We ran MACE-MPA-0 (machine-learned potential) on intermetallic BaZn2 (Imma, #74) and found that its atomic volume is 26.7 Å3/atom.
We ran PET-OMat-S (machine-learned potential) on the aluminum iridium chromium oxide Al2IrCrO8 (Cmmm, #65) and found that its atomic volume is 9.9 Å3/atom.
When HfNbZrS6 (R3) is calculated with rVV10, the atomic volume is 21.7 Å3/atom.
When zinc blende InSb (F-43m, #216) ((110) plane strained biaxially by -0.8%) is calculated with DFT-r2SCAN, the atomic volume is 34.9 Å3/atom. As measured, unstrained InSb (F-43m) has a volume of 33.85 Å³/atom (diffraction).
When the yttrium copper boride YCu3B2 (P6/mmm, #191) is calculated with vdW-DF2, the atomic volume is 13.0 Å3/atom.
When Cu2In5GaP4S4 (I-42m, #121) is calculated with DFT-PBEsol, the atomic volume is 22.4 Å3/atom.
We ran DFT (LDA) on Li2HgGeS2Se2 (Fmm2, #42) and found that its atomic volume is 21.7 Å3/atom.
When RbYbS2 (P63/mmc) is calculated with DFT-r2SCAN, the atomic volume is 26.2 Å3/atom. Experiment gives RbYbS2 (R-3m) a volume of 26.11 Å³/atom (293 K, diffraction).
We ran r2SCAN+rVV10 on intermetallic Mo5Co3Ni2 (Cm, #8) (at 10 GPa) and found that its atomic volume is 12.3 Å3/atom.
We ran DFT-HSE06 on the zirconium boride ZrB12 (Fm-3m, #225) ((001) plane strained biaxially by +1%) and found that its atomic volume is 7.8 Å3/atom. As measured, unstrained ZrB12 (Fm-3m) has a volume of 7.82 Å³/atom (293 K, diffraction).
When COS (R3m) (at 1 GPa) is calculated with DFT (LDA), the atomic volume is 16.6 Å3/atom.
When the aluminum bismuth oxide AlBiO3 (P-3m1, #164) is calculated with MACE-MPA-0 (machine-learned potential), the atomic volume is 13.5 Å3/atom.